Within r2SCAN meta-GGA, B2 RhAl is found to have a λ_e-ph of 0.116 and a mean free path l_e of conduction electrons at 300 K of 59.82 nm.

C54-TiSi2 (+1% equibiaxial strain in (001)) was studied in DFT (PBEsol), where its λ_e-ph equals 0.285 and its mean free path l_e of conduction electrons at 300 K equals 11.79 nm.

L12 HfRh3 was studied in DFT (PBEsol), where its λ_e-ph equals 0.379 and its mean free path l_e of conduction electrons at 300 K equals 7.698 nm.

tetragonal RuCuAl2 (P4/mmm) was studied in DFT (PBEsol) (remark: doubtful), where its λ_e-ph equals 0.321.

rock-salt HfN (-1.2% equibiaxial strain in (110)) was studied in DFT (PBEsol), where its λ_e-ph equals 0.699 and its mean free path l_e of conduction electrons at 300 K equals 6.368 nm.

Within r2SCAN meta-GGA, gamma-TiCu (-1.2% equibiaxial strain in (110)) is found to have a λ_e-ph of 0.293 and a mean free path l_e of conduction electrons at 300 K of 6.719 nm.

L12 TiPd3 (fixed TiZn3 cell) was studied in DFT (PBEsol) (remark: doubtful), where its λ_e-ph equals 0.067.

B2 MgLa (Pm-3m) was studied in DFT (PBEsol), where its λ_e-ph equals 0.514 and its mean free path l_e of conduction electrons at 300 K equals 3.773 nm.

Within r2SCAN meta-GGA, B2 YRh (Pm-3m) is found to have a λ_e-ph of 0.104 and a mean free path l_e of conduction electrons at 300 K of 25.68 nm.

Within r2SCAN meta-GGA, cubic MgAu (Pm-3m) (fixed MgPd cell) is found to have a λ_e-ph of 0.277 and a mean free path l_e of conduction electrons at 300 K of 24.42 nm.

gamma TiAl (-0.8% [110] uniaxial strain) was studied in DFT (PBEsol), where its λ_e-ph equals 0.443 and its mean free path l_e of conduction electrons at 300 K equals 5.040 nm.

Within DFT (PBEsol), rock-salt ScS (under 4 GPa pressure) (remark: doubtful) is found to have a λ_e-ph of 0.671. In the lab, ScS (rocksalt, Fm-3m) at ambient pressure shows an electron–phonon coupling constant of 0.61 (ceramic, by McMillan's formula, specific heat with McMillan formula).

infinite-layer CaCuO2 (+2% biaxial (100) strain at constant perpendicular cell length) was studied in DFT (PBEsol), where its λ_e-ph equals 0.125 and its mean free path l_e of conduction electrons at 300 K equals 25.11 nm.

TaW (Pm-3m) was studied in DFT (PBEsol), where its λ_e-ph equals 0.406 and its mean free path l_e of conduction electrons at 300 K equals 12.54 nm.

rock-salt TiN (Fm-3m) was studied in r2SCAN meta-GGA, where its λ_e-ph equals 0.760 and its mean free path l_e of conduction electrons at 300 K equals 3.713 nm.

cubic AgCuSn (F-43m) (fixed AgCuAl cell) was studied in r2SCAN meta-GGA, where its λ_e-ph equals 0.279 and its mean free path l_e of conduction electrons at 300 K equals 20.57 nm.

Within DFT (PBEsol), NaTl-type LiZn is found to have a λ_e-ph of 0.422 and a mean free path l_e of conduction electrons at 300 K of 11.91 nm.

Within DFT (PBEsol), B1 ZrN is found to have a λ_e-ph of 0.691 and a mean free path l_e of conduction electrons at 300 K of 6.094 nm. Experimentally, it has an electron–phonon coupling constant of 0.67.

AlB2-type ZrB2 (P6/mmm) (+1.6% uniaxial strain along [11-20]) was studied in DFT (PBEsol), where its λ_e-ph equals 0.118 and its mean free path l_e of conduction electrons at 300 K equals 49.01 nm.

rock-salt ScSb (Fm-3m) (under 3 GPa pressure) was studied in r2SCAN meta-GGA, where its λ_e-ph equals 0.094 and its mean free path l_e of conduction electrons at 300 K equals 32.81 nm.

Within r2SCAN meta-GGA, B1 TaC is found to have a λ_e-ph of 0.976 and a mean free path l_e of conduction electrons at 300 K of 3.643 nm. As measured, it has an electron–phonon coupling constant of 0.65 (rock salt, powder, by McMillan's formula, specific heat and Tc with McMillan formula).

Within DFT (PBEsol), L12 PtCu3 (remark: doubtful) is found to have a λ_e-ph of 0.126 and a mean free path l_e of conduction electrons at 300 K of 28.57 nm.

β-LiAl (-2% [110] uniaxial strain) was studied in r2SCAN meta-GGA, where its λ_e-ph equals 0.229 and its mean free path l_e of conduction electrons at 300 K equals 15.10 nm.

Within DFT (PBEsol), BaSi (Cmcm) (remark: doubtful) is found to have a λ_e-ph of 0.211 and a mean free path l_e of conduction electrons at 300 K of 8.468 nm.